crystal & symmetry & system & method & remark & result & measured \\
\hline
ringwoodite (Mg2SiO4) & - & - & AM05 & - & cell volume per atom 9 Å³/atom & volume = 9.36 Å³/atom (diffraction) \\
Sr5Tl3 & Fmmm & neutral point defect Va_Tl (site 1 of 3), 32-atom cell & AM05 & - & DOS near EF (about ±0.4 eV) 1.059 states/eV per atom & - \\
Ag2Cu7 & Immm & (110) surface, 8.4 Å film & r2SCAN & - & work function φ 4.6 eV & - \\
NaBaAgSnS4 & I-4 & point defect As_S, 6.25% As & DD-RSH-CAM & - & computed energy gap between occupied and unoccupied states 1.536 eV; cell spin magnetic moment 1 μB; maximum site-projected spin moment 0.330 μB & - \\
ZrTa2WC4 & I-4m2 & (100) face, 11.2 Å film & HSE06 & - & DOS near EF (about ±0.2 eV) 0.241 states/eV per atom & - \\
K3NaP2O6F2 & P-3m1 & neutral Na-on-K antisite (6-fold site), 42-atom cell, from the pure elements & PBEsol & - & defect formation energy 0.5 eV & - \\
CaNiN & P42/mmc & - & PBEsol+DMFT & - & max. long-lived d moment (PM state) 0.188 μB; maximum instantaneous local moment of a d shell 1.031 μB & - \\
chalcopyrite-type CuPN2 & - & point defect Sc_Cu, 1 in 8 & r2SCAN & doubtful: the moment doesn't fit the electron count, so bands are partly filled on this k-mesh & cell spin magnetic moment 1.625 μB; maximum site-projected spin moment 0.502 μB & - \\
CoCu6Al & R-3m & (11-20) face, 10.1 Å film & PBEsol & - & DOS near EF (about ±0.2 eV) 0.675 states/eV per atom; maximum site-projected spin moment 1.590 μB & - \\
Mg5Sb & Cmmm & - & r2SCAN+D3(BJ) & - & enthalpy of formation -0.1 eV atom⁻¹ & - \\
Ag4SiSe4 & Cm & point defect Pb_Ag (site 2 of 3), 1 in 16 & HSE06 & - & computed largest spacing between adjacent energy levels near the Fermi level 1.082 eV; computed energy gap between occupied and unoccupied states 0.000 eV & - \\
thortveitite-type In2Ge2O7 & C2/m & point defect W_In, 1 in 6 & r2SCAN & - & a-axis length 6.719 Å; unit cell dimension b 8.812 Å; length of lattice vector c 4.905 Å; average nearest-neighbor distance at the 6-coordinate dopant site 2.099 Å; relative change in volume per atom -0.550 % & - \\
Ga2Se3 & C2/m & sheet, 1 layer & rVV10 & - & EA 4.4 eV & - \\
InSbS3 & C2/m & sheet, 2 layers & HSE06+D3 & doubtful: the result may have an error that comes from the set-up or the analysis & conduction-band effective mass 0.30 m₀ & - \\
ordered Hf0.2Zr0.8Zn & P4/mmm & point defect Ti_Hf, 1 in 4 & PBEsol & - & DOS near EF (about ±0.4 eV) 0.515 states/eV per atom & - \\
CeTeCl & P4/nmm & (001) face, 8.1 Å film & LDA & - & DOS near EF (about ±0.2 eV) 3.883 states/eV per atom; spin polarisation near the Fermi level 99.38 %; maximum site-projected spin moment 0.994 μB & - \\
YCd7Se8 & P4/mmm & far pair & PBEsol & doubtful & binding energy Eb of the defect pair (negative for attraction) 0.826 eV & - \\
CrZrCN & R3m & point defect Hf_Zr, 14.3% Hf & r2SCAN & not the ground state & a-axis length 3.185 Å; length of lattice vector c 14.85 Å; average nearest-neighbor distance at the 6-coordinate dopant site 2.246 Å; relative change in volume per atom -0.314 % & - \\
NbVC & C2/m & (010) surface, 9.0 Å film & r2SCAN+D3(BJ)-ATM & - & work function φ 3.4 eV & - \\
ZrRh5Al4 & P4/mmm & - & r2SCAN & - & DOS near EF (about ±0.2 eV) 0.293 states/eV per atom & - \\
BaCaPdO3 & C2/c & - & vdW-DF-cx & - & cell volume per atom 15 Å³/atom & - \\
ZnSiO3 & Amm2 & - & HSE06 & - & computed band gap Eg 4.8 eV & - \\
WOI3 & P42/mnm & neutral Cu interstitial, 40-atom cell & r2SCAN+rVV10 & doubtful & maximum site-projected spin moment 0.603 μB & - \\
CrRh8 & I4/mmm & - & HSE06 & - & DOS near EF (about ±0.2 eV) 0.682 states/eV per atom & - \\
trigonal BiF3 & - & (0001) face, 7.2 Å film & HISS & doubtful: it includes the strain energy of another functional's geometry & surface energy γ 0.3 J/m² & - \\
ZnCd2Hg4STe6 & Cm & - & HSE06 & - & calculated density 6.814 g/cm³; mean nearest-neighbour (NN) spacing 2.714 Å; a-axis length 15.05 Å; unit cell dimension b 4.533 Å; length of lattice vector c 13.58 Å; conventional unit-cell parameter β 95.70 degrees & - \\
Nb2Cr & I4/mmm & neutral point defect B_i, 27-atom cell, Nb-rich & PBEsol & - & defect formation energy 0.2 eV & - \\
ordered In0.25Al0.75P & P-4m2 & - & PBE0 & - & computed largest spacing between adjacent energy levels near the Fermi level 2.925 eV; computed energy gap between occupied and unoccupied states 2.925 eV & - \\
gamma-MnO2 & C2/m & (001) face, 19.6 Å film & MS0 & not the ground state & magnetization M 1.0 μB/atom & - \\
CaBi2RuO6 & R3 & neutral Bi vacancy (site 1 of 2), 30-atom cell & r2SCAN & - & DOS near EF (about ±0.4 eV) 0.067 states/eV per atom; spin polarisation near the Fermi level 5.97 %; cell spin magnetic moment 9 μB; maximum site-projected spin moment 1.759 μB & - \\
Hf2SSe3 & P2/m & - & rVV10 & - & cell volume per atom 25 Å³/atom & - \\
RbAuC2 & P4/mmm & (110) face, 12.6 Å film & LDA & - & EA 2.7 eV & - \\